DFT results

formula, space group, system, method, remark, result, expt.
zirconium titanate, I-4m2, +0.5% strain applied along the [110] axis, SevenNet-l3i5 (machine-learned potential), without LO-TO splitting, highest zone-center phonon frequency 635 cm-1, "unstrained ZrTiO4 (zirconium titanate, Zr/Ti disordered, Pbcn): highest zone-centre phonon = 790 cm⁻¹ (powder, Raman spectroscopy)"
Rb₃ZnCl₅, I4/mcm, -, LDA, doubtful, hole mass (harmonic mean over directions) 2.574 m_e, -
NbCrAlC, P-6m2, +0.8% biaxial strain in the (11-20) plane, PET-OMAD-S (machine-learned potential), -, "energy relative to the unstrained cell 1.683 meV/atom; mean in-plane stress, positive in tension 2.615 GPa", -
SnSiO₄, P2₁, +1.5% strain applied along the [001] axis, PBEsol, -, volume 18 Å³/atom, -